Relaxed structures from a DFT study of cubic SrTiO3 (Pm-3m) with Sb on 3.7% of the Ti sites (6.2×10²⁰ cm⁻³); periodic array of neutral dopants, at the undoped r2SCAN lattice

They can include metastable forms, forms that only their symmetry keeps from distorting, and reference structures, such as a clean host or a free molecule. Many lattices were held, and may come from another functional.

A doped cell (81 O, 1 Sb, 27 Sr and 26 Ti atoms), relaxed in r2SCAN on the undoped crystal's lattice:
135
Lattice="11.72 0 0 0 11.72 0 0 0 11.72" pbc="T T T"
O 1.953 1.953 0
O 5.862 1.953 0.004
O 9.765 1.953 0.004
O 1.953 5.862 0.004
O 5.859 5.859 -0.001
O 9.768 5.859 -0.001
Sr 7.813 7.813 0
O 1.953 9.765 0.004
O 5.859 9.768 -0.001
O 9.768 9.768 -0.001
O 1.953 0 1.953
O 5.862 0.004 1.953
O 9.765 0.004 1.953
O 0 1.953 1.953
Sb 1.953 1.953 1.953
O 3.906 1.953 1.953
Ti 5.889 1.953 1.953
O 7.813 1.953 1.953
Ti 9.738 1.953 1.953
O 1.953 3.906 1.953
O 5.862 3.903 1.953
O 9.765 3.903 1.953
O 0.004 5.862 1.953
Ti 1.953 5.889 1.953
O 3.903 5.862 1.953
Ti 5.863 5.863 1.953
O 7.813 5.86 1.953
Ti 9.764 5.863 1.953
O 1.953 7.813 1.953
O 5.86 7.813 1.953
O 9.766 7.813 1.953
Ti 1.953 9.738 1.953
O 0.004 9.765 1.953
O 3.903 9.765 1.953
Ti 5.863 9.764 1.953
O 7.813 9.766 1.953
Ti 9.764 9.764 1.953
O 1.953 1.953 3.906
O 5.862 1.953 3.903
O 9.765 1.953 3.903
Sr 3.943 3.943 3.943
Sr 7.813 3.919 3.919
Sr 11.683 3.943 3.943
O 1.953 5.862 3.903
O 5.859 5.859 3.907
O 9.768 5.859 3.907
Sr 3.919 7.813 3.919
Sr 7.813 7.813 3.906
Sr 11.707 7.813 3.919
O 1.953 9.765 3.903
O 5.859 9.768 3.907
O 9.768 9.768 3.907
Sr 3.943 11.683 3.943
Sr 7.813 11.707 3.919
Sr 11.683 11.683 3.943
O 1.953 0.004 5.862
O 5.859 -0.001 5.859
O 9.768 -0.001 5.859
O 0.004 1.953 5.862
Ti 1.953 1.953 5.889
O 3.903 1.953 5.862
Ti 5.863 1.953 5.863
O 7.813 1.953 5.86
Ti 9.764 1.953 5.863
O 1.953 3.903 5.862
O 5.859 3.907 5.859
O 9.768 3.907 5.859
O -0.001 5.859 5.859
Ti 1.953 5.863 5.863
O 3.907 5.859 5.859
Ti 5.865 5.865 5.865
O 7.813 5.861 5.861
Ti 9.762 5.865 5.865
O 1.953 7.813 5.86
O 5.861 7.813 5.861
O 9.766 7.813 5.861
O -0.001 9.768 5.859
Ti 1.953 9.764 5.863
O 3.907 9.768 5.859
Ti 5.865 9.762 5.865
O 7.813 9.766 5.861
Ti 9.762 9.762 5.865
Sr 7.813 0 7.813
O 1.953 1.953 7.813
O 5.86 1.953 7.813
O 9.766 1.953 7.813
Sr 3.919 3.919 7.813
Sr 7.813 3.906 7.813
Sr 11.707 3.919 7.813
O 1.953 5.86 7.813
O 5.861 5.861 7.813
O 9.766 5.861 7.813
Sr 0 7.813 7.813
Sr 3.906 7.813 7.813
Sr 7.813 7.813 7.813
O 1.953 9.766 7.813
O 5.861 9.766 7.813
O 9.766 9.766 7.813
Sr 3.919 11.707 7.813
Sr 11.707 11.707 7.813
Ti 1.953 1.953 9.738
O 1.953 0.004 9.765
O 5.859 -0.001 9.768
O 9.768 -0.001 9.768
O 0.004 1.953 9.765
O 3.903 1.953 9.765
Ti 5.863 1.953 9.764
O 7.813 1.953 9.766
Ti 9.764 1.953 9.764
O 1.953 3.903 9.765
O 5.859 3.907 9.768
O 9.768 3.907 9.768
O -0.001 5.859 9.768
Ti 1.953 5.863 9.764
O 3.907 5.859 9.768
Ti 5.865 5.865 9.762
O 7.813 5.861 9.766
Ti 9.762 5.865 9.762
O 1.953 7.813 9.766
O 5.861 7.813 9.766
O 9.766 7.813 9.766
O -0.001 9.768 9.768
Ti 1.953 9.764 9.764
O 3.907 9.768 9.768
Ti 5.865 9.762 9.762
O 7.813 9.766 9.766
Ti 9.762 9.762 9.762
Sr 3.943 3.943 11.683
Sr 7.813 3.919 11.707
Sr 11.683 3.943 11.683
Sr 3.919 7.813 11.707
Sr 11.707 7.813 11.707
Sr 3.943 11.683 11.683
Sr 7.813 11.707 11.707
Sr 11.683 11.683 11.683
